At the r2SCAN level, Nb6FeSb2 in P-62m shows a mass per unit volume of 8.710 g cm⁻³, a nearest-neighbor distance averaged over all atoms of 2.689 angstrom, a cell length a of 7.374 angstrom, a cell length c of 3.469 angstrom and an average distance from the Nb site to the atoms in its nearest-neighbour shell of 2.994 angstrom.
According to LDA+U, rubidium cobalt oxide (RbCoO₂) in P6₃/mmc has a reciprocal of the direction-averaged inverse hole effective mass of 2.694 m_0, a modulus of rigidity (Hill average) of 92.72 GPa, a Young's modulus (Voigt–Reuss–Hill average) of 232.6 GPa, an elastic constant C11 of 326.9 GPa and an elastic constant C12 of 94.82 GPa.
At the LDA level, YScCu₂O₂Se₂ in P4mm (remark: doubtful: it includes the strain energy of another functional's geometry) shows an E_f of -2.06 eV per atom.
At the r2SCAN level, TiMnIrNi intermetallic in P4₂/mmc shows an E_f of -0.58 eV per atom.
At the LDA+U level, Cs2RbCrF6 in Fm-3m shows a modulus of rigidity (Hill average) of 19.12 GPa, a Young's modulus (Voigt–Reuss–Hill average) of 50.72 GPa, an elastic constant C11 of 103.7 GPa, an elastic constant C12 of 21.07 GPa, an elastic constant C44 of 10.75 GPa and a highest spin magnetic moment among all atomic sites of 2.529 μB.
According to r2SCAN, zirconium indium nitride (Zr₃InN₂) in P6₃/mmc (at 12 GPa) has a relative volume variation of -5.971 %.
According to r2SCAN, 2H-tungsten(IV) selenide (+2.25% shear strain between [11-20] and [1-100]) has a reciprocal of the direction-averaged inverse hole effective mass of 0.842 m_0. In the lab, WSe2 (1H monolayer, P63/mmc) shows a hole mass of 0.4 m_e (monolayer, doped, scanning SET compressibility).
At the PBEsol level, PtVGeSi in P4mm shows a bulk elastic modulus of 172 GPa.
According to optB86b-vdW, VNi₇ intermetallic in Fm-3m has a density of electronic states g(E) within roughly 0.2 eV on either side of the Fermi level of 1.334 states/eV per atom, a spin polarisation of the electronic states near the Fermi level of -31.70 % and a highest spin magnetic moment among all atomic sites of 0.456 μB.
At the PBEsol level, Pb3SSe2 in P-3m1 (-0.75% biaxial strain in the (0001) plane) shows a cell volume per atom of 27.2 A^3/atom.
At the PET-OMat-S (machine-learned potential) level, CoNi3Sn2 in P-3m1 (-2.4% biaxial strain in the (0001) plane) shows a strain energy of 18.64 meV atom⁻¹ and an average of the two in-plane principal stresses (tension taken as positive) of -9.050 GPa.
At the PET-OMat-S (machine-learned potential) level, MnCo₂Ni₉ intermetallic in P4/mmm shows a bulk elastic modulus of 184 GPa.
According to PBEsol, InAlPAs in Pmm2 (at 1.5 GPa) has a CBM effective mass of 0.30 m_0.
At the r2SCAN level, MoTa₂Nb₄ intermetallic in C2/m shows a computed band gap of 0.00 eV.
According to vdW-DF-C09, LaFCl₂ in P6₃/mmc (+1.6% biaxial strain in the (0001) plane) (remark: doubtful: it relaxed to a cell whose proportions differ from the given one's by over 8%) has a strain energy of 5.926 meV atom⁻¹ and an average of the two in-plane principal stresses (tension taken as positive) of 2.518 GPa.
According to r2SCAN, zinc tin diarsenide in Amm2 has a cell volume per atom of 25.4 A^3/atom. In experiments on ZnSnAs2 (I-42d), the volume is 25.04 Å³/atom (diffraction).
According to rSCAN, rhodium monoarsenide in P6₃/mmc has a density of electronic states g(E) within roughly 0.2 eV on either side of the Fermi level of 0.556 states/eV per atom and a Fermi-surface average of vF of 6.183 10⁵ m/s.
According to PET-OMat-S (machine-learned potential), U₂Ru₂Ga intermetallic in P4/mbm has an elastic constant C44 of 44.84 GPa, a ν_VRH of 0.389, a polycrystalline P-wave velocity of 3.886 km s⁻¹, a polycrystalline shear wave velocity of 1.658 km s⁻¹ and a θD from elastic constants of 209.3 K.
According to PBEsol, tin(IV) oxide in P2₁/c has a mass per unit volume of 5.996 g cm⁻³, a nearest-neighbor distance averaged over all atoms of 1.987 angstrom, a cell length a of 7.932 angstrom, a lattice parameter b of 8.052 angstrom, a cell length c of 10.48 angstrom and a β (conventional cell) of 93.65 deg. Experimentally, SnO2 (cassiterite, P42/mnm) has a density of 6.95 g/cm³ (single crystal).
At the BEEF-vdW level, Sc3SbSe2Te4 in Pm shows a cell volume per atom of 30.3 A^3/atom.
At the r2SCAN level, strontium hafnium titanium oxide (Sr₃HfTiO₇) in I4mm (+2.25% biaxial strain in the (110) plane, other dimensions held) shows a computed lowest direct band-gap energy E_dir of 2.510 eV.
At the MACE-MPA-0+D3(BJ) (machine-learned potential) level, KInC₂O₆ in R-3 shows an elastic constant C44 of 19.41 GPa, a ν_VRH of 0.306, a polycrystalline P-wave velocity of 5.069 km s⁻¹, a polycrystalline shear wave velocity of 2.679 km s⁻¹ and a θD from elastic constants of 374.0 K.
At the r2SCAN+D3(BJ) level, SrSb₄O₆Br₂ in I4/mmm shows a cell volume per atom of 17.7 A^3/atom.
At the RPA@r2SCAN level, YTlB2O6 in R-3 shows an E_f of -2.56 eV per atom.